Simulation summary

## NaGaSi2N4 (No. 7)
r2SCAN results
ΔHf: -1.0 eV atom⁻¹

## TiCoAuIn (No. 129)
r2SCAN results
ΔHf: -0.3 eV atom⁻¹

## Li4Ca3F10 (No. 139)
r2SCAN results
ΔHf: -3.7 eV atom⁻¹

## antiperovskite Na3HTe
HSE06 results
ΔHf: -0.7 eV atom⁻¹

## CaMnO3 (Pnma)
LDA results
ΔHf: -2.6 eV atom⁻¹
experiment: formation enthalpy = -1238 kJ/mol, or -2.566 eV/atom (powder)

## RbTlBr2 (No. 166)
r2SCAN+rVV10 results
ΔHf: -1.4 eV atom⁻¹

## Tl5ScO4 (No. 11)
r2SCAN+rVV10 results
ΔHf: -1.5 eV atom⁻¹

## ScCoGa (No. 62)
PBE results
ΔHf: -0.5 eV atom⁻¹

## LiCuNiF5 (No. 15)
r2SCAN+U results
ΔHf: -2.3 eV atom⁻¹

## MnFeO3 (R-3)
r2SCAN results
ΔHf: -1.9 eV atom⁻¹

## chromium trifluoride (No. 167)
HSE06 results
ΔHf: -3.1 eV atom⁻¹
experiment: formation enthalpy = -1159 kJ/mol (hexagonal, 298 K)

## LN-type zinc metatitanate
r2SCAN results
ΔHf: -2.6 eV atom⁻¹
experiment: ZnTiO3 (R-3): formation enthalpy = -309.1 kcal/mol, or -2.681 eV/atom (298 K)

## Y3Co2Ni7 (R-3m)
r2SCAN results
ΔHf: -0.3 eV atom⁻¹

## CaPt3S4 (No. 223)
r2SCAN results
ΔHf: -1.0 eV atom⁻¹

## Mn5Fe2S8 (No. 119)
r2SCAN+rVV10 results
ΔHf: -0.9 eV atom⁻¹

## Mn2HF3 (No. 38)
r2SCAN+U results
ΔHf: -2.2 eV atom⁻¹